{"formula": "GeSe2O6", "sg": "No. 14", "xc": "HSE", "computed bandgap [eV]": 5.82, "expt.": "band gap = 5.27 eV (powder, optical diffuse reflectance)"}
{"formula": "ordered Zr0.5Ti0.5NiGe2", "sg": "No. 99", "case": "at p = 10 GPa", "xc": "HSE", "computed bandgap [eV]": 0.00}
{"formula": "γ-Nb4N3", "sg": "No. 139", "xc": "HSE", "computed bandgap [eV]": 0.00, "expt.": "Nb4N3 (tetragonal, I4/mmm): band gap = 0 eV (a metal, no gap)"}
{"formula": "Zr2PdIn", "sg": "No. 123", "xc": "GGA-PBEsol", "computed bandgap [eV]": 0.00}